DFT results

Measurements on HfO2 (monoclinic, P21/c) find a smallest direct gap of 5.61 eV (powder, 300 K, diffuse reflectance). According to HSE06, HfO2 (C2/m) has a calculated Eg^dir of 6.90 eV.
According to HSE06, KP2Re (P63/mmc) has a calculated Eg^dir of 1.42 eV.
As measured, CsGeI3 (R3m) has a band gap of 1.6 eV and a band gap of 1.6 eV. According to HSE06, rhombohedral perovskite CsGeI3 has a calculated Eg^dir of 1.09 eV and a calculated band gap with SOC of 0.98 eV.
In the lab, Cu2SiTe4Zn (stannite, I-42m) shows a band gap of 1.47 eV (300 K, direct) and a density of 5.77 g/cm³ (300 K, X-ray). According to HSE06, kesterite Cu2SiTe4Zn has a calculated Eg^dir of 1.55 eV, a calculated density of 5.63 g/cm3 and an energy relative to competing phases of -11 meV atom⁻¹.
At the HSE06 level, BF4Hg (C2/m) shows a calculated Eg^dir of 4.79 eV, a calculated density of 5.10 g/cm3 and an energy relative to competing phases of -41 meV atom⁻¹.
At the PBE0 level, KO6RbTa2 (Cm) shows a calculated Eg^dir of 4.83 eV and a calculated density of 7.47 g/cm3.
At the HSE06 level, Be2PdS3 (P-4m2) shows a calculated Eg^dir of 2.08 eV, a calculated density of 3.88 g/cm3 and an energy relative to competing phases of 5 meV atom⁻¹.
At the HSE06 level, CuSeTl (Pnma) shows a calculated Eg^dir of 1.02 eV and a calculated density of 7.97 g/cm3.